Calculated properties

According to GLLB-SC, SiO2 (C2221) has a computed minimum direct energy gap of 10.08 eV. Experiment gives SiO2 (P42/mnm) an optical gap of 8.75 eV (single crystal, 290 K, optical absorption threshold).
According to PBE+D3(BJ), In6TeSe2S3 (Cm, No. 8) (under uniaxial strain of -3.6% in the [100] direction, other dimensions fixed) has a computed minimum direct energy gap of 0.622 eV.
At the HSE06@PBE level, AlGa2PAs2 (Imm2, No. 44) ((001) plane strained biaxially by +1%) shows a computed minimum direct energy gap of 1.738 eV.
According to MS2, a sheet of Li4OI2 has a computed minimum direct energy gap of 5.209 eV.
According to HSE, In3AlO6 (Cm) has a computed minimum direct energy gap of 3.395 eV.
At the GW (G₀W₀@PBE) level, wurtzite lithium fluoride shows a computed minimum direct energy gap of 12.01 eV. When LiF (rock-salt, Fm-3m) is measured, the band gap is 14.0 eV (approximate).
At the DFT-LDA level, Zn5SSe2Te2 (Imm2) (-2.4% uniaxial strain along [100], other dimensions held) shows a computed minimum direct energy gap of 0.798 eV.
According to GW (G₀W₀@PBE), AlGaAsSb (P3m1, No. 156) (under an applied pressure of 1.5 GPa) has a computed minimum direct energy gap of 0.815 eV.
At the HSE level, PtZrS2Se2 (P2/m, No. 10) shows a computed minimum direct energy gap of 1.396 eV.
According to HSE06@PBE, Ga4Al2P5As (Cm) (+2% biaxial strain in the (001) plane) has a computed minimum direct energy gap of 1.954 eV.
At the optB88-vdW level, BiHfSrLiO6 (F-43m, No. 216) shows a computed minimum direct energy gap of 1.763 eV.
According to HSE06@PBE, a nanosheet of antimony sulfide (Sb2S3) (uniaxial ε = +1.2% along the shortest lattice translation) has a computed minimum direct energy gap of 1.379 eV.
At the GGA-PBE level, ZnMgPI (P3m1, No. 156) ((0001) plane strained biaxially by +1.6%) shows a computed minimum direct energy gap of 0.810 eV.
At the RPBE level, Na2TaNbO6 (P4/mmm) shows a computed minimum direct energy gap of 1.966 eV.
According to HSE, magnesium oxide (MgO) (P42/mnm, No. 136) has a computed minimum direct energy gap of 5.129 eV. Measurements on MgO (rock-salt, Fm-3m) find a band gap of 8.0 eV (approximate value).
According to HSE06@PBE, baddeleyite-type hafnia ((001) plane strained biaxially by -1.5%) has a computed minimum direct energy gap of 5.987 eV. Experimentally, unstrained HfO2 (monoclinic, P21/c) has a smallest direct gap of 5.61 eV (powder, 300 K, diffuse reflectance).